Simulation summary

According to GW (G0W0@PBE), GeSiO4 (Cmmm, no. 65) ((001)-plane biaxial strain: +0.75%) has a calculated band gap of 4.82 eV. Measurements on unstrained ZnF2 (P42/mnm) find a volume of 11.55 Å³/atom (diffraction). At the PET-OMat-S (machine-learned potential) level, rutile ZnF2 (P42/mnm) (-1.5% uniaxial strain along [001]) shows a volume of 12.2 Å³/atom.